{"formula": "WMoSe4", "sg": "Pmmn", "case": "neutral Mo self-interstitial, 24-atom host supercell, chemical potentials taken from the elemental phases", "xc": "rev-vdW-DF2", "defect formation energy [eV]": 3.29}
{"formula": "cuprite (Cu2O)", "case": "(111) facet, 4.9 Å slab", "xc": "LDA+U", "remark": "doubtful: it includes the strain energy of another functional's geometry", "specific surface energy [J m⁻²]": 1.19}
{"formula": "CoAuSi2", "sg": "Pmn21", "case": "(100) facet, 3.5 Å slab", "xc": "PBE", "specific surface energy [J m⁻²]": 1.13}
{"formula": "Ta2PdS6", "sg": "C2/m", "experimental value": "a = 11.787, b = 3.272, c = 9.971 Å (diffraction, on the paper's own axes)", "xc": "PBE+D3(BJ)", "unit cell dimension a [Å]": 11.58, "lattice constant b [Å]": 3.247, "unit-cell parameter c [Å]": 9.843}
{"formula": "3R-MoS2", "xc": "HSE06", "theoretical band gap [eV]": 1.28}
{"formula": "Mg2ZnO3", "sg": "P-3m1", "xc": "PBEsol", "unit cell dimension a [Å]": 2.997, "unit-cell parameter c [Å]": 7.308}
{"formula": "AlBN2", "sg": "P-4m2", "case": "neutral Al on the B site, 32-atom host supercell, chemical potentials taken from the elemental phases", "xc": "MACE-MPA-0 (machine-learned potential)", "defect formation energy [eV]": -0.85}
{"formula": "AlAs", "case": "(110) film, about 10 Å thick, with P for the outermost As", "xc": "HSE06+D3(BJ)", "ionization potential [eV]": 5.87}
{"formula": "MgSnAs2", "sg": "R3m", "case": "(11-20) facet, 8.6 Å slab", "xc": "BLYP", "theoretical min. direct gap [eV]": 0.560}
{"formula": "VWN2", "sg": "Imm2", "xc": "PBE", "remark": "without LO-TO splitting", "highest phonon wavenumber at q = 0 (without LO–TO splitting) [cm^-1]": 630}
{"formula": "fcc Co", "case": "(111) facet, 10.0 Å slab", "xc": "PBEsol", "N(E_F) [states/eV per atom]": 1.402, "spin polarization near the Fermi level [%]": -78.24, "highest spin magnetic moment among all atomic sites [μ_B]": 1.728}
{"formula": "rutile GeO2", "sg": "P42/mnm", "case": "(100) facet, 9.0 Å slab", "xc": "PBE+D3(BJ)", "E_vac − E_CBM [eV]": 6.35}
{"formula": "Fe2Ni3Al5", "sg": "C2/m", "case": "(010) facet, 5.9 Å slab", "xc": "PET-OMat-S (machine-learned potential)", "specific surface energy [J m⁻²]": 1.84}
{"formula": "PtNiSi2", "sg": "Pmn21", "case": "(100) facet, 3.5 Å slab", "xc": "PBE", "specific surface energy [J m⁻²]": 1.53}
{"formula": "PbPTe3", "case": "As incorporated on the P sublattice in a sheet, substituted fraction x = 1/6", "xc": "r²SCAN", "E_vac − E_CBM [eV]": 4.24}
{"formula": "ilmenite LiNbO3", "case": "(0001) facet, 9.4 Å slab", "xc": "PBEsol", "mean nearest-neighbour distance [Å]": 1.915, "film thickness measured between the outermost atomic centers [Å]": 7.728, "minimum distance between any two atoms [Å]": 1.881}
{"formula": "Ta3Sb", "sg": "Pm-3n", "xc": "PBE", "ν (Hill average)": 0.307, "longitudinal acoustic velocity (polycrystalline average) [km s⁻¹]": 4.493, "aggregate shear-wave velocity V_S [km s⁻¹]": 2.371, "θ_D^el [K]": 297.8}
{"formula": "SrHfSbBi", "sg": "R3m", "xc": "PBEsol", "unit cell dimension a [Å]": 4.254, "unit-cell parameter c [Å]": 22.80, "calculated density [g/cc]": 8.322, "mean nearest-neighbour distance [Å]": 3.014, "minimum distance between any two atoms [Å]": 2.909}
{"formula": "W3Mo", "sg": "Cmmm", "case": "Zr substituting for W (site 4 of 4), 8.33% Zr", "xc": "PBEsol", "DOS near E_F (about ±0.4 eV) [states/eV per atom]": 0.479}
{"formula": "ScLiSn", "sg": "F-43m", "xc": "MS2", "DOS near E_F (about ±0.4 eV) [states/eV per atom]": 0.196}
{"formula": "BaFe2PAs", "sg": "I4mm", "case": "(100) surface, 7.7 Å film", "xc": "PBE", "remark": "doubtful", "DOS near E_F (about ±0.2 eV) [states/eV per atom]": 1.385}
{"formula": "BaSr", "sg": "Pm-3m", "xc": "LDA", "DOS near E_F (about ±0.4 eV) [states/eV per atom]": 1.396, "mixing energy relative to Sr and Ba in the Im-3m structure [meV per atom]": 7.130}
{"formula": "Ti2CN", "sg": "P4/mmm", "case": "(110) facet, 4.2 Å slab", "xc": "r²SCAN", "theoretical band gap [eV]": 0.00}
{"formula": "delta-Ni2Al3", "case": "(10-10) facet, 10.5 Å slab", "xc": "LDA", "work function φ [eV]": 4.64}
{"formula": "AlInGa4As6", "sg": "C222", "xc": "PBE", "remark": "doubtful: the gap is so narrow that the bands may be inverted", "CBM effective mass [m0]": 0.02}
{"formula": "Ni3SO6", "sg": "R3", "case": "neutral Ni-site vacancy (site 1 of 3), 40 atoms/cell", "xc": "PBE", "total spin magnetic moment of the cell [μ_B]": 8, "highest spin magnetic moment among all atomic sites [μ_B]": 1.355}
{"formula": "HfSnSeS3", "case": "sheet", "xc": "r²SCAN+D3(BJ)", "theoretical band gap [eV]": 0.36}
{"formula": "ZrTi4N5", "sg": "Immm", "xc": "r²SCAN", "unit cell dimension a [Å]": 3.049, "lattice constant b [Å]": 4.330, "unit-cell parameter c [Å]": 15.29, "calculated density [g/cc]": 5.804, "mean nearest-neighbour distance [Å]": 2.126, "minimum distance between any two atoms [Å]": 2.116}
{"formula": "MoW3S8", "sg": "R3m", "xc": "r²SCAN+D3(BJ)", "unit cell dimension a [Å]": 6.343, "unit-cell parameter c [Å]": 18.52, "calculated density [g/cc]": 6.979, "mean nearest-neighbour distance [Å]": 2.402, "average spacing between adjacent layers [Å]": 6.172}
{"formula": "Nb2MoReS8", "sg": "Pmm2", "xc": "rev-vdW-DF2", "cell volume per atom [Å³ per atom]": 18.3}
{"formula": "BaSi", "sg": "Cmcm", "case": "(100) facet, 5.0 Å slab", "xc": "PBEsol", "work function φ [eV]": 2.28}
{"formula": "hcp Zr", "case": "(10-11) facet, 19.7 Å slab", "experimental value": "Zr (α (hcp), P63/mmc): mean surface energy 1.9 J/m²", "xc": "PET-MAD-S 1.6 (machine-learned potential)", "specific surface energy [J m⁻²]": 1.78}